Simulation summary

WC predicts that the (110) surface of L10 NiPt (P4/mmm) (9.5 Å film) has a net magnetization of 0.56 μB per atom. LDA gives the (10-10) surface of CoPd (P-3m1) (6.8 Å film) a net magnetization of 1.05 μB per atom. LDA predicts that the (0001) Mn$_{3}$Sn surface (P6$_{3}$/mmc) (8.6 Å thin film) has a net magnetization of 1.57 μB per atom. RPBE gives the (001) LaMnSi$_{2}$ surface (Cmcm) (6.0 Å thin film) a net magnetization of 0.65 μB per atom. LDA predicts that the (111) face-centered cubic nickel surface (4.0 Å thin film) (remark: doubtful) has a net magnetization of 0.71 μB per atom. PBEsol predicts that the (10-10) surface of MnBi (P63/mmc) (11.0 Å film) has a net magnetization of 1.73 μB per atom. PBE gives the (100) Ru$_{2}$CoCuAl$_{2}$ surface (Cmmm) (8.2 Å thin film) a net magnetization of 0.35 μB per atom. PBEsol predicts that the (110) Cs$_{2}$NaFeF$_{6}$ surface (Fm$\bar{3}$m) (9.2 Å thin film) has a net magnetization of 0.50 μB per atom. Measurements on AgP2VSe6 (C2) find a saturation moment per atom of 0.15 μB (isothermal magnetization). LDA predicts that AgP2VSe6 (C2) has a net magnetization of 0.20 μB per atom. PBEsol predicts that RuFe2Ni3 (P4/mmm) has a net magnetization of 1.18 μB per atom. LDA predicts that the (110) PtPdNi$_{2}$ surface (Pmmm) (6.5 Å thin film) has a net magnetization of 0.55 μB per atom. HSEsol predicts that HfTiV$_{2}$O$_{8}$ (Pm) has a net magnetization of 0.17 μB per atom.